Formula & Space group & Case & Functional & Remark & Result & expt. \\
\hline
BiSbSe$_{2}$Te & - & sheet, +2% in-plane biaxial strain & SCAN & - & ionization potential 5.96 eV & - \\
PbSi$_{5}$C$_{6}$ & P3m1, #156 & - & PET-MAD-S 1.6 (machine-learned potential) & - & formation energy 0.12 eV per atom & - \\
Fe$_{5}$Si$_{3}$ & P6$_{3}$/mcm, #193 & - & GGA-PBEsol & - & volume 11.0 Å³ per atom & volume = 11.58 Å³/atom (diffraction) \\
TiCr2Ge6 & C222 & -3% biaxial strain in the (001) plane & BLYP & - & largest spin moment on one atom 1.270 μB; energy relative to the unstrained cell 13.65 meV/atom; mean in-plane stress, positive in tension -5.138 GPa & - \\
Sm3Ni2Cd & Fd-3m & - & GGA-PBE & - & volume 22.8 Å³ per atom & - \\
Ga8P5As3 & Pm & - & GGA-PBE & - & volume 21.9 Å³ per atom & - \\
ordered Sn$_{0.5}$Ge$_{0.5}$Se & - & sheet & LDA & - & electron affinity 4.14 eV & - \\
CrB-type calcium monosilicide & - & - & TPSS & - & density of states within about 0.2 eV of the Fermi level 0.447 states/eV per atom & - \\
beta-Pb$_{3}$P$_{2}$O$_{8}$ & - & ε$_{biax}$ = +2% in the (11$\bar{2}$0) plane & rev-vdW-DF2 & - & computed band gap 3.26 eV & - \\
MAX-phase Nb$_{2}$CGa & - & - & SevenNet-0 (machine-learned potential) & - & lowest optical phonon at the zone centre (negative if imaginary) 56.24 cm⁻¹ & - \\
TaW$_{2}$MoSe$_{8}$ & P3m1, #156 & ε$_{biax}$ = -2.4% in the (0001) plane & PBE+D3(BJ) & - & density of states within about 0.4 eV of the Fermi level 0.230 states/eV per atom; energy relative to the unstrained cell 17.13 meV/atom; mean in-plane stress, positive in tension -5.772 GPa & - \\
Sr2HfZrO6 & Fm-3m & - & revPBE & - & formation energy -3.16 eV per atom & - \\
anatase-type tin dioxide & - & uniaxially strained by +3% along [001] & PET-OMat-S (machine-learned potential) & - & volume 14.3 Å³ per atom & unstrained SnO2 (P42/mnm): volume = 11.91 Å³/atom (diffraction) \\
Al$_{2}$Mo & Fmmm, #69 & - & PET-OMAD-S (machine-learned potential) & without LO-TO splitting & highest zone-center phonon frequency 323 cm⁻¹ & - \\
ordered Sn$_{0.5}$Ge$_{0.5}$C & Cm, #8 & ε$_{biax}$ = +1% in the (001) plane & rev-vdW-DF2 & - & mean electron effective mass 0.22 electron masses & - \\
niobium dioxide (NbO$_{2}$) & I4$_{1}$/a, #88 & - & GGA-PBE & - & lattice constant a 9.714 Å; lattice constant c 6.041 Å; density 5.821 g/cm³; mean distance to the nearest neighbour 1.958 Å & NbO2 (tetragonal, I41/a): density = 5.9 g/cm³ (theoretical density) \\